1. SnZnAl2N4 [Pm, monoclinic], at the lattice parameters of Sc2ZnSnN4: HSE06 theoretical smallest valence-to-conduction band gap at the same k-point 1.678 eV, direction-averaged hole mass m_h (harmonic mean) 0.619 m₀
2. HgAl4As4S [R3m]: r2SCAN crystallographic density D_x 4.551 g/cm3, average nearest-neighbor distance 2.425 Å, lattice parameter along the a axis 4.033 Å, length of lattice vector c 49.76 Å, average of the 4 shortest interatomic distances from the Al site 2.448 Å
3. Ni5Pt3Ge3Si5 [Cm, monoclinic], under an applied pressure of 9 GPa: r²SCAN+rVV10 density of states within about 0.4 eV of the Fermi energy 0.282 states/eV per atom
4. ReV [P2_1/m, monoclinic], +4.5% [010]/[100] shear strain: PBEsol+DMFT theoretical electronic band gap 0.0 eV
5. RuMnBr6 [C2/m, monoclinic], -2.4% (010) biaxial strain, out-of-plane dimension fixed: rev-vdW-DF2 density of states within about 0.2 eV of the Fermi energy 0.767 states/eV per atom, DOS spin polarization near E_F -12.86 %, highest spin magnetic moment among all atomic sites 3.797 μ_B, strain energy E_s 7.365 meV per atom, half-trace of the in-plane stress tensor (compression negative) -1.938 GPa
6. ZrNiO3 [R-3, rhombohedral]: PBEsol+DMFT largest long-lived d-shell local moment in the paramagnetic state 1.882 μ_B, largest instantaneous d-electron local moment 1.917 μ_B
7. PdV2S2Se4 [C2/m]: r2SCAN (remark: doubtful: it includes the strain energy of another functional's geometry) ΔH_f -0.7 eV/atom
8. TiNa2F6 [P-31m, trigonal]: PET-MAD-S 1.6 (machine-learned potential) elastic modulus C44 38.56 GPa, VRH Poisson's ratio 0.281, polycrystalline longitudinal sound velocity 5.292 km/s, v_t (polycrystal) 2.923 km/s, elastic Debye temperature θ_D 415.8 K
9. C14H4Se12 [P2_1, monoclinic], at the lattice parameters of C14H4S12: r²SCAN+D4 direction-averaged hole mass m_h (harmonic mean) 0.949 m₀
10. AuGaCl4 [P-1]: PBEsol+D3(BJ) (remark: doubtful) direction-averaged hole mass m_h (harmonic mean) 4.043 m₀
11. Zr6C2N [P-31m]: PBEsol (remark: doubtful: the cell is unstable against strain in DFT) isotropic shear modulus μ (Hill approximation) 37.54 GPa, Young's modulus (Voigt–Reuss–Hill average) 102.6 GPa, elastic modulus C11 286.4 GPa, elastic modulus C12 42.55 GPa, elastic modulus C13 65.01 GPa, elastic modulus C33 241.4 GPa
12. Sc3CoAg2 [Cmmm]: PBEsol ΔH_f -0.3 eV/atom
13. Ga5Co4Rh [P4/mmm, tetragonal], [001] axis strained by +1%, remaining dimensions unchanged: HSE06 theoretical electronic band gap 0.0 eV
14. AlGa7TeSe7 [P3m1, trigonal], under an applied pressure of 4 GPa: HSE06+D3 theoretical smallest valence-to-conduction band gap at the same k-point 1.688 eV
15. Ni2AuIO6 [R3, rhombohedral]: vdW-DF2 (remark: doubtful: the cells may be in different spin or electronic states, so their differences needn't come from the stated change) highest spin magnetic moment among all atomic sites 1.320 μ_B
16. LaAuGa2Al4 [P4/mmm]: HSE06 density of states within about 0.2 eV of the Fermi energy 0.185 states/eV per atom
17. NaAl2S3I [Cm]: HSE06+BSE binding energy of the lowest Q = 0 exciton 0.792 eV, RI at 589 nm (incl. excitons) 2.189
18. MnFe2Pt2Co5 [P4mm]: optB88-vdW density of states within about 0.2 eV of the Fermi energy 1.005 states/eV per atom, DOS spin polarization near E_F -17.02 %, highest spin magnetic moment among all atomic sites 2.673 μ_B
19. AlCoSc3 [P6_3/mmc, hexagonal], at the lattice parameters of Sc3CoIn: PBEsol density of states within about 0.2 eV of the Fermi energy 0.953 states/eV per atom
20. Ti3NbP2 [I4mm, tetragonal]: MS-PBEl volume per atom 15 Å3/atom
21. Sn6H16O4P2 [P-1, triclinic]: rVV10 electron band mass 0.52 m₀
22. ScSb2O4Cl [P4/mmm, tetragonal]: HSE12 theoretical smallest valence-to-conduction band gap at the same k-point 2.751 eV
23. ZrPbO3 [Amm2, orthorhombic]: r2SCAN crystallographic density D_x 7.832 g/cm3, average nearest-neighbor distance 2.101 Å, lattice parameter along the a axis 4.138 Å, b lattice parameter 5.895 Å, length of lattice vector c 6.022 Å, average of the 6 shortest interatomic distances from the Zr site 2.110 Å; vs measured: a = 4.134, b = 5.89, c = 5.897 Å (diffraction, on the paper's own axes); ZrPbO3 (Pbam): density = 8.3 g/cm³
24. AgAuTi2 [Pmma, orthorhombic]: LDA density of states within about 0.2 eV of the Fermi energy 0.586 states/eV per atom
25. Ni2Cu2RhAl [Imm2, orthorhombic]: MVS (remark: doubtful: the average over energy may be far from the value at the Fermi level itself, and can even change the other way) density of states within about 0.2 eV of the Fermi energy 0.779 states/eV per atom
26. InNi3 [I4/mmm, tetragonal]: WC density of states within about 0.2 eV of the Fermi energy 1.366 states/eV per atom, mean magnitude of the group velocity on the Fermi surface 1.837 10⁵ m/s
27. GaSb2Se [R3m, rhombohedral]: HSE06+D3(BJ) theoretical electronic band gap 0.0 eV
28. Bi3Cd4Cs [P4/mmm, tetragonal], at the lattice parameters of RbCd4Bi3: r2SCAN density of states within about 0.2 eV of the Fermi energy 0.113 states/eV per atom
29. Cu2Rh4Sc2B [I4/mmm, tetragonal]: PBEsol+DMFT largest long-lived d-shell local moment in the paramagnetic state 0.033 μ_B, largest instantaneous d-electron local moment 1.168 μ_B, mass enhancement m*/m 1.080
30. Al3Pd4La2Si [P-4m2, tetragonal], ε_biax = +1.6% in the (100) plane: r2SCAN (remark: doubtful) density of states within about 0.2 eV of the Fermi energy 0.583 states/eV per atom
31. Ga2Rh3Ca [P6/mmm, hexagonal]: HSE06 ΔH_f -0.8 eV/atom
32. tetragonal HfO2: PET-OMat-S (machine-learned potential) volume per atom 11 Å3/atom; vs measured: HfO2 (P21/c): volume = 11.53 Å³/atom (diffraction)